Computed values

Formula & Symmetry & Theory & Volume [Å³ per atom] & expt. \\
\hline
CuS & F-43m & GGA-PBEsol & 17.0 & CuS (P63/mmc): volume 16.96 Å³/atom (295 K, diffraction) \\